Calculated properties

Calculations on Na2GeSeCl2 (P21/m) with r2SCAN+rVV10 yield a computed energy band gap of 0.82 eV.

Calculations on Sb2O5C (C2221) with DFT-HSE06 yield a computed energy band gap of 3.44 eV.

Calculations on ZnBr2 (R-3m) with DFT-HSE06 yield a computed energy band gap of 4.46 eV.

With DFT-HSE06, we obtain for ZnFe4Ta2Ge (P4/mmm) a computed energy band gap of 0.00 eV.

With DFT-HSE06, we obtain for GaPtSe (P21/c) a computed energy band gap of 0.58 eV.

Calculations on spinel Hf3N4 with DFT-r2SCAN yield a computed energy band gap of 1.29 eV. As measured, Hf3N4 (cubic (c-Hf3N4), I-43d) has a band gap of 1.8 eV.

With r2SCAN+rVV10, we obtain for SnICl (P63mc) a computed energy band gap of 2.38 eV.

With DD-r2SCANH with spin-orbit coupling, we obtain for LaAs2 (Cc) a computed energy band gap of 1.04 eV.

Calculations on hexagonal GeSb2Te4 (R-3m) with DFT-HSE06 yield a computed energy band gap of 0.57 eV.

Calculations on TiGaLiO4 (P4122) with DFT-HSE06 yield a computed energy band gap of 4.34 eV.

With r2SCAN+rVV10, we obtain for TaPtTe5 (Cmcm) a computed energy band gap of 0.00 eV.

Calculations on SnCdRb2Te4 (I-42m) with r2SCAN+rVV10 yield a computed energy band gap of 1.09 eV.

With DFT-HSE06, we obtain for HfCaO3 (Cmcm) a computed energy band gap of 4.70 eV.

Calculations on triclinic WCuO4 (P-1) with DFT-HSE06 yield a computed energy band gap of 3.50 eV. In experiments on it, the band gap is 2.3 eV (triclinic, wolframite-related, 300 K, optical absorption).

With DFT-HSE06, we obtain for Ti2ZrS6 (C2/m) a computed energy band gap of 0.89 eV.

Calculations on Na4CuAgSb2 (C2/m) with DFT-HSE06 yield a computed energy band gap of 0.99 eV.